Sr4OCl6 (P63mc): theory against experiment

Volume. Calculations give 25.63 Å³/atom with DFT (r2SCAN) and 25.11 Å³/atom with r2SCAN+rVV10. Experiment gives 25.33 Å³/atom (293 K, diffraction).

Lattice constant c. Calculations give 7.262 Å with hybrid DFT (HSE06). Measurements give 7.18 Å (hexagonal, X-ray diffraction) and 7.204 Å (293 K, diffraction).

Lattice constant a. Calculations give 9.509 Å with hybrid DFT (HSE06). Experiment gives 9.44 Å (hexagonal, X-ray diffraction) and 9.451 Å (293 K, diffraction).